Calculated properties

TbAgTe2 [P-421m], (100) surface, 6.9 Å film / DFT-PBEsol (remark: not the ground state) / largest spin moment on one atom: 5.832 μB
double perovskite Cs2NaFeCl6 / GAM / largest spin moment on one atom: 3.926 μB [lab value: ordered moment 3.4 μB (for Fe, 1.5 K, neutron powder diffraction)]
epsilon-InSe [P-6m2], Ag substituting for Se (site 1 of 2), 1 in 16 / TASK / largest spin moment on one atom: 0.059 μB
Pd13Au3 [Amm2, no. 38], nickel on the palladium site (Ni_{Pd}) (site 1 of 7), substitution level 1/26 / DFT (r2SCAN) / largest spin moment on one atom: 1.196 μB
ordered In0.625Al0.375P0.875As0.125 [R3m, no. 160], neutral indium vacancy (V_{In}) (site 2 of 5), periodic cell with 64 atoms / vdW-DF / largest spin moment on one atom: 0.592 μB
NiO2, chlorine on the oxygen site (Cl_{O}) in a sheet, substitution level 1/24 / DFT (r2SCAN) (remark: doubtful: differences from other cells or methods may come from unequal k-meshes, smearings or other settings) / largest spin moment on one atom: 0.295 μB
NiTi2O5 [Cmcm], (001) surface, 14.8 Å film / r2SCAN+rVV10 / largest spin moment on one atom: 1.664 μB
RuTlF6 (11-20) [R-3m, no. 166], slab thickness = 3.9 Å / HISS / largest spin moment on one atom: 1.980 μB
Sr3Al2MoO9 [P-3m1, no. 164], neutral antisite molybdenum on the aluminum sublattice (Mo_{Al}), periodic cell with 45 atoms / DFT (r2SCAN) (remark: doubtful) / largest spin moment on one atom: 0.731 μB
La2WO6 [P2_1/c, no. 14], neutral lanthanum vacancy (V_{La}), periodic cell with 36 atoms / DFT (r2SCAN) / largest spin moment on one atom: 0.688 μB
NiFe (001) [I4_1/amd, no. 141], slab thickness = 12.4 Å / BEEF-vdW / largest spin moment on one atom: 3.010 μB
HfTe5 [Cmcm], V substituting for Hf, 1 in 6 / r2SCANh / largest spin moment on one atom: 2.193 μB